When a (10-10) slab of Sc3Pt2Ga3 (space group P-62m, #189) (18.3 Å film) is calculated with r²SCAN+SOC, the electronic density of states near the Fermi level (within about 0.2 eV) is 0.557 states/eV per atom. When a (100) slab of SrTaIr2Al (space group I-4m2, #119) (6.3 Å film) is calculated with vdW-DF-cx (remark: doubtful: it includes the strain energy of another functional's geometry), the surface energy is 1.91 J/m^2. When the point defect v_Pb^× in rock-salt lead telluride (space group Fm-3m, #225) (32-atom cell, Te-rich) is calculated with MACE-MPA-0 (machine-learned potential), the E_f is 0.78 eV. We ran HSE06 hybrid DFT on an atomically thin sheet of TiCr3Te8 (space group R-3m, #166) (2 layers) and found that its computed band gap is 0.00 eV. When the point defect Cd_Te^× (site 2 of 3) in Mg2Cd3HgTe6 (space group P-4m2, #115) (24-atom cell, from the pure elements) is calculated with DFT (PBEsol), the E_f is 3.42 eV. When the point defect v_Sn^× (site 1 of 3) in Sn3Ge3Se5Te (space group P3m1, #156) (36-atom cell) is calculated with MVS, the computed max. energy gap near E_F is 0.278 eV and the computed ε(lowest unoccupied) − ε(highest occupied) is 0.000 eV. When a (101) slab of LuPb2 (space group I4/mmm, #139) (14.5 Å film) is calculated with DFT-LDA, the electronic density of states near the Fermi level (within about 0.2 eV) is 0.783 states/eV per atom. When the point defect v_Pd^× (site 1 of 5) in ZrPd14Sn (space group P4/mmm, #123) (32-atom cell) is calculated with r²SCAN+SOC, the electronic density of states near the Fermi level (within about 0.4 eV) is 0.932 states/eV per atom. We ran r2SCAN meta-GGA on Fe3Ga2 (space group R-3m, #166) (remark: doubtful: it includes the strain energy of another functional's geometry) and found that its ΔH_f is -0.07 eV per atom. We ran DFT-LDA on a (110) slab of TiIrCoSi (space group F-43m, #216) (8.3 Å film) (remark: not the ground state) and found that its net magnetization is 0.07 μB/atom. We ran SevenNet-l3i5 (machine-learned potential) on Ga4N3P (space group Pm, #6) and found that its ΔH_f is -0.25 eV per atom. When CaBi2O6 (space group P-31m, #162) is calculated with r2SCAN meta-GGA, the atomic volume is 14.8 Å3/atom. When the point defect Hf_i^× in Hf2NbAl (space group Cmcm, #63) (32-atom cell, from the pure elements) is calculated with HSE06 hybrid DFT (remark: doubtful: it includes the strain energy of another functional's geometry), the E_f is 4.82 eV. We ran r²SCAN+D3(BJ) on S substituting for Te in SiTe (space group Cmc21) (12.5% S) and found that its computed max. energy gap near E_F is 0.714 eV and its computed ε(lowest unoccupied) − ε(highest occupied) is 0.714 eV. Experimentally, undoped SiTe (amorphous) has an optical gap of 1.24 eV (mobility edge to mobility edge transition, pump-probe reflectivity). We ran HSEsol on a neutral La-on-Rh antisite (6-fold site) in La3Rh7Au2 (space group C2/m) (36-atom cell) and found that its electronic density of states near the Fermi level (within about 0.4 eV) is 0.517 states/eV per atom. When the point defect Hg_Au in AuAgF6 (space group R-3, #148) (1 in 4) is calculated with DFT (PBEsol) (remark: doubtful), the total spin magnetic moment of the cell is 0.477 μB and the largest atomic spin magnetic moment is 0.069 μB. When a (100) slab of Hf2Ti2BiSb (space group I4mm, #107) (7.9 Å film) is calculated with DFT (PBEsol), the E_vac − E_F is 4.00 eV. When the point defect Ga_Sb (4-fold site) in Sr2Ag4BiSb3 (space group C222, #21) (1 in 9) is calculated with r2SCAN meta-GGA, the lattice parameter a is 6.571 angstrom, the cell length b is 6.607 angstrom, the lattice parameter c is 12.12 angstrom, the average distance from the dopant site to its 4 nearest neighbors is 2.747 angstrom and the per-atom volume change ΔV/V_0 is -1.645 %. When a (10-10) slab of NaSrBi (space group P-62m, #189) (21.6 Å film) is calculated with DFT (PBEsol), the surface energy is 0.63 J/m^2. We ran HSE06 hybrid DFT on a neutral O vacancy (site 1 of 2) in TlMo2O2Cl7 (space group P-1) (24-atom cell) (remark: doubtful) and found that its computed max. energy gap near E_F is 1.814 eV. When the point defect Li_Al in β-aluminum titanate (space group Cmcm, #63) (1 in 12) is calculated with HSE06 hybrid DFT, the computed max. energy gap near E_F is 2.317 eV, the computed ε(lowest unoccupied) − ε(highest occupied) is 0.265 eV, the total spin magnetic moment of the cell is 2 μB and the largest atomic spin magnetic moment is 0.716 μB. When the point defect v_Zr^× (site 2 of 2) in Zr4C2SbAs (space group P-6m2, #187) (32-atom cell, from the pure elements) is calculated with r2SCAN meta-GGA, the E_f is 4.12 eV. We ran DFT (PBEsol) on a neutral Li interstitial in In4AlP4Sb (space group Imm2) (30-atom cell, from the pure elements) and found that its E_f is 0.04 eV. We ran DFT (PBEsol) on uranium antimonide (space group Fm-3m, #225) and found that its lattice parameter a is 6.091 angstrom. As measured, it has a = 6.176 Å (diffraction). We ran rigid-ion Morse (force field) on ordered Zr0.75Ti0.25SiO4 (space group C2, #5) and found that its bulk modulus K is 232 GPa. When a (100) slab of Ca2Ir2Ni (space group Immm, #71) (10.8 Å film) is calculated with DFT-LDA (remark: doubtful: it includes the strain energy of another functional's geometry), the surface energy is 1.63 J/m^2. We ran SCAN+rVV10 on a (100) slab of Pb2CdS3 (space group Imm2, #44) (8.4 Å film) and found that its ionization energy is 5.03 eV. When the (101) surface of Fe5Co3Pt2 (space group P4/mmm) (10.8 Å film) is calculated with DFT (PBEsol), the surface energy is 2.64 J/m^2. We ran r²SCAN+D3(BJ) on USeO5 (space group P21/m, #11) and found that its direction-averaged hole mass m_h (harmonic mean) is 2.442 m0. When a (101) slab of ZrMnGe2 (space group P4/nmm, #129) (10.4 Å film) is calculated with DFT-LDA, the electronic density of states near the Fermi level (within about 0.2 eV) is 0.712 states/eV per atom, the electron spin polarization in an energy window around E_F is -9.87 % and the largest atomic spin magnetic moment is 3.914 μB. When the point defect Ge_Ru^× in ordered RuGe0.5Si0.5 (space group Fm-3m, #225) (32-atom cell) is calculated with DFT-LDA, the electronic density of states near the Fermi level (within about 0.4 eV) is 0.308 states/eV per atom. When the point defect Sn_Te in tellurium trioxide (space group R-3c, #167) (1 in 8) is calculated with DFT (PBEsol), the total spin magnetic moment of the cell is 2 μB and the largest atomic spin magnetic moment is 0.165 μB.